Calculated properties

Cu1 Fe1 Na1 O2 (space group Pnma) by PBE+U => a 6.491 Å, b-axis length 3.158 Å, unit-cell edge length c 12.26 Å
Ag1 H8 Li3 N4 (space group I-4), ε<sub>biax</sub> = -3% in the (001) plane by PBEsol => a 4.729 Å, unit-cell edge length c 11.30 Å, crystal density 2.534 g cm⁻³, average nearest-neighbor distance 1.303 Å, shortest Ag–neighbor distance in the first coordination shell 2.379 Å, largest Ag–ligand distance in the first coordination shell 2.722 Å
S4 Sb1 V1 (space group P3m1) by PBE+D3(BJ) => a 3.468 Å, unit-cell edge length c 11.45 Å, crystal density 4.190 g cm⁻³, average nearest-neighbor distance 2.495 Å
Mg2 O3 Zn1 (space group P-3m1), under uniaxial strain of -0.8% in the [1-100] direction by r2SCAN => a 2.973 Å, unit-cell edge length c 7.313 Å, crystal density 4.782 g cm⁻³, average nearest-neighbor distance 2.090 Å, shortest Zn–neighbor distance in the first coordination shell 2.122 Å, largest Zn–ligand distance in the first coordination shell 2.141 Å
ZnPtF6 (space group R-3), -0.5% uniaxial strain along [11-20] by PBEsol => a 4.983 Å, unit-cell edge length c 13.76 Å, crystal density 6.323 g cm⁻³, average nearest-neighbor distance 1.952 Å, shortest Zn–neighbor distance in the first coordination shell 2.021 Å, largest Zn–ligand distance in the first coordination shell 2.023 Å [measured: unstrained ZnPtF6 (LiSbF6 type, R-3): density 6.31 g/cm³ (powder); unstrained ZnPtF6 (R-3): a = 4.98, c = 13.82 Å (diffraction)]
GaAlSb2 (space group P-4m2), -3% biaxial strain in the (001) plane by PBE => a 4.275 Å, unit-cell edge length c 6.371 Å, crystal density 4.853 g cm⁻³, average nearest-neighbor distance 2.664 Å, shortest Al–neighbor distance in the first coordination shell 2.668 Å, largest Al–ligand distance in the first coordination shell 2.668 Å
beta-SnF2 (space group P212121), -2% uniaxial strain along [100] by rev-vdW-DF2 => a 4.578 Å, b-axis length 5.441 Å, unit-cell edge length c 8.234 Å, crystal density 5.074 g cm⁻³, average nearest-neighbor distance 2.148 Å, shortest Sn–neighbor distance in the first coordination shell 2.142 Å [measured: SnF2 (P212121): a = 4.989, b = 5.139, c = 8.478 Å (powder, diffraction, on the paper's own axes); unstrained SnF2 (monoclinic, C2/c): density 4.8749 g/cm³ (single crystal, 293 K, buoyancy)]
K2Te (space group Fm-3m) by PBE => a 8.237 Å, crystal density 2.446 g cm⁻³, average nearest-neighbor distance 3.567 Å [measured: a = 8.152 Å (antifluorite), density 2.52 g/cm³ (fluorite, pycnometric)]
Ge1 Se1, nanosheet by PBE => a 3.975 Å, b-axis length 4.259 Å, average nearest-neighbor distance 2.539 Å, z<sub>max</sub> − z<sub>min</sub> of the atomic positions 2.609 Å
gamma-KNO<sub>3</sub> by PBE => a 5.522 Å, crystal density 2.023 g cm⁻³, average nearest-neighbor distance 1.587 Å, shortest N–neighbor distance in the first coordination shell 1.270 Å, largest N–ligand distance in the first coordination shell 1.270 Å [measured: a = 5.47, c = 8.992 Å (single crystal, 298 K, single-crystal X-ray diffraction); KNO3 (orthorhombic, Pnma): density 2.109 g/cm³ (289 K)]
Ag2 Br1 F1 (space group Amm2) by PBEsol (remark: doubtful: the cell's symmetry or starting geometry may have kept it from a lower structure) => a 3.737 Å, b-axis length 3.515 Å, unit-cell edge length c 11.50 Å, crystal density 6.917 g cm⁻³, average nearest-neighbor distance 2.587 Å, shortest F–neighbor distance in the first coordination shell 2.563 Å
rhombohedral In<sub>2</sub>O<sub>3</sub>, ε<sub>biax</sub> = +2% in the (0001) plane by PBE => a 5.692 Å, unit-cell edge length c 14.48 Å, crystal density 6.806 g cm⁻³, average nearest-neighbor distance 2.180 Å, shortest O–neighbor distance in the first coordination shell 2.180 Å, largest O–ligand distance in the first coordination shell 2.306 Å [measured: unstrained In2O3 (corundum type, R-3c): a = 5.49, c = 14.52 Å, density 7.31 g/cm³ (calculated from cell)]
Mg1 O6 Sr2 W1 (space group I4/m), at p = 10 GPa by PBE => a 5.496 Å, unit-cell edge length c 7.902 Å, crystal density 6.671 g cm⁻³, average nearest-neighbor distance 2.058 Å, shortest W–neighbor distance in the first coordination shell 1.918 Å, largest W–ligand distance in the first coordination shell 1.924 Å [measured: Mg1 O6 Sr2 W1 (I4/m) at ambient pressure: a = 5.585, c = 7.946 Å (powder X-ray diffraction)]
Co1 Fe3 Ni4 Pt4 (space group Pmm2), under uniaxial strain of +2% in the [100] direction by PBE => a 3.800 Å, b-axis length 3.734 Å, unit-cell edge length c 10.99 Å, crystal density 13.22 g cm⁻³, average nearest-neighbor distance 2.570 Å, shortest Fe–neighbor distance in the first coordination shell 2.495 Å
Cd4 Mn2 Se3 Te3 (space group Pm) by PBE => a 7.744 Å, b-axis length 4.484 Å, unit-cell edge length c 10.88 Å, crystal density 5.182 g cm⁻³, average nearest-neighbor distance 2.678 Å, interaxial angle β in the conventional cell 90.17 degrees
K6 Ni1 O4 (space group P6<sub>3</sub>mc) by PBE+U => a 8.575 Å, unit-cell edge length c 6.655 Å
Ge1 S1 Sn4 Te4 (space group R3m), ε<sub>biax</sub> = +1% in the (11-20) plane by PBE => a 4.408 Å, unit-cell edge length c 55.74 Å, crystal density 5.835 g cm⁻³, average nearest-neighbor distance 2.975 Å, shortest S–neighbor distance in the first coordination shell 2.815 Å, largest S–ligand distance in the first coordination shell 3.202 Å
As2 Ga3 Sb1 (space group P3m1) by PBEsol => a 4.114 Å, unit-cell edge length c 10.08 Å, crystal density 5.402 g cm⁻³, average nearest-neighbor distance 2.480 Å
ThReB4 (space group Cmmm), -1% biaxial strain in the (001) plane by r2SCAN => a 7.404 Å, b-axis length 9.477 Å, unit-cell edge length c 3.760 Å, crystal density 11.62 g cm⁻³, average nearest-neighbor distance 2.019 Å, shortest Re–neighbor distance in the first coordination shell 2.342 Å
In3 Ni2 Sr1 (space group P6/mmm) by PBE => a 10.04 Å, unit-cell edge length c 4.367 Å
Hg4 S1 Se3 (space group Cm) by PBEsol (remark: doubtful) => a 15.91 Å
D03 Mg<sub>3</sub>La by PBE => a 7.502 Å, crystal density 3.332 g cm⁻³, average nearest-neighbor distance 3.249 Å [measured: a = 7.49 Å (DO3)]
Nb1 O4 Y1 (space group P2<sub>1</sub>/c), under uniaxial strain of +2.4% in the [001] direction by PBE => a 5.916 Å, b-axis length 4.926 Å, unit-cell edge length c 5.966 Å, crystal density 5.060 g cm⁻³, average nearest-neighbor distance 2.023 Å, shortest Nb–neighbor distance in the first coordination shell 1.946 Å [measured: unstrained Nb1 O4 Y1 (C2/c): density 5.52 g/cm³]
NiAuSn6Bi2 (space group C2), -0.75% biaxial strain in the (010) plane by PBEsol => a 6.436 Å, b-axis length 11.83 Å, unit-cell edge length c 6.417 Å, crystal density 9.419 g cm⁻³, average nearest-neighbor distance 2.731 Å, shortest Ni–neighbor distance in the first coordination shell 2.658 Å